Calculated properties

Formula; Space group; Theory; Formation energy [eV/atom]; experiment
Li(H2Se)(SeH); C2/m, No. 12; r²SCAN+rVV10; -0.33; -
NdIr2; Fd-3m; DFT (r2SCAN); -0.78; formation enthalpy = -203 kJ/mol (give or take 0.016, by direct synthesis calorimetry)
CaTi2O(PO4)2; Pnma, No. 62; r²SCAN+U; -3.03; -
hexagonal antiperovskite Ba3SbN; P6_3/mmc, No. 194; r²SCAN+rVV10; -1.13; -
CoNi2Ir8; C2/m, No. 12; DFT (r2SCAN); 0.02; -
BiCuNiO4; Imma; r²SCAN+U; -0.96; -
La3Cu7Zn2; R-3m, No. 166; DFT (r2SCAN); -0.16; -
La3Au4Si4; Immm, No. 71; DFT (r2SCAN); -0.74; -
LaRu2Al3; Cmcm, No. 63; DFT (r2SCAN); -0.58; -
Tl3Tb2HoTe6; C2/m; r²SCAN+rVV10; -1.24; -
Rh2PtIn; I4/mmm, No. 139; DFT (r2SCAN); -0.26; -
MgRh2O4; Pnma; DFT (r2SCAN); -1.44; -